Ga3As2Sb (space group Imm2), (010) surface, 6.2 Å film by GGA-PBEsol -> surface energy 0.70 J/m²
alpha-PbO2-type SnO$_2$, (010) facet, 11.7 Å slab by revPBE+D3(BJ) (remark: doubtful: it includes the strain energy of another functional's geometry) -> surface energy 1.71 J/m²
zinc-blende GaN (space group F-43m), (110) surface, 9.5 Å film by HSE06@PBE -> computed band gap 2.83 eV [observed: bulk GaN (zincblende, F-43m): band gap = 3.3 eV (0 K, direct)]
PbGeSi4N8 (space group Pm) by GFN1-xTB (tight binding) -> mean electron mass 1.53 electron masses
In2GaTe2Se (space group P3m1), Pb substituting for In (next to 6 Te), 12.5% Pb by revTPSS -> density of states within about 0.4 eV of the Fermi level 0.390 states/eV per atom
ordered Ta$_{0.5}$Nb$_{0.5}$As$_{0.5}$P$_{0.5}$ (space group Imm2, #44), (010) facet, 10.2 Å slab by LDA (remark: doubtful: it includes the strain energy of another functional's geometry) -> surface energy 2.90 J/m²
Pt1 S3 Se1 Ta1 (space group Pm, #6), nanosheet, 2-layer by r²SCAN -> density of states within about 0.2 eV of the Fermi level 0.589 states/eV per atom
hexagonal close-packed Li by SevenNet-l3i5 (machine-learned potential) -> volume 20.1 Å³ per atom [observed: volume = 21.34 Å³/atom (78 K, diffraction)]
GaAlP2 (space group I-42d) by PET-OMat-S (machine-learned potential) -> energy of formation -0.52 eV per atom
Bi1 K1 S2, (11$\bar{2}$0)-oriented film, approximately 10 Å thick, with Ag on the outermost K sites by WC -> electron affinity 4.53 eV
As1 Ga2 N1 (space group P3m1, #156) by PBEsol+D3(BJ) -> computed band gap 0.00 eV
Au2 Cu1 Sn3 (space group Cmc2$_1$, #36) by GGA-PBEsol -> density of states within about 0.4 eV of the Fermi level 0.358 states/eV per atom
Pd1 Si2 Ti1 (space group Pmn2$_1$, #31), (100) facet, 7.8 Å slab by GGA-PBEsol -> mean distance to the nearest neighbour 2.494 Å, distance between the film's outermost nuclei 6.081 Å, shortest distance between two atoms 2.449 Å
TiTa2NbC4 (space group R3m), (11-20) surface, 4.7 Å film by PET-OMAD-S (machine-learned potential) -> surface energy 3.72 J/m²
RuNiCu2Al4 (space group Cmmm) by GGA-PBE -> bulk modulus 152 GPa
Al1 Ga1 In1 N3 (space group P3m1, #156), Pb atom occupying a Ga lattice site, 1-in-4 replacement by SCAN (remark: doubtful) -> net spin moment of the cell 0.125 μB, largest spin moment on one atom 0.021 μB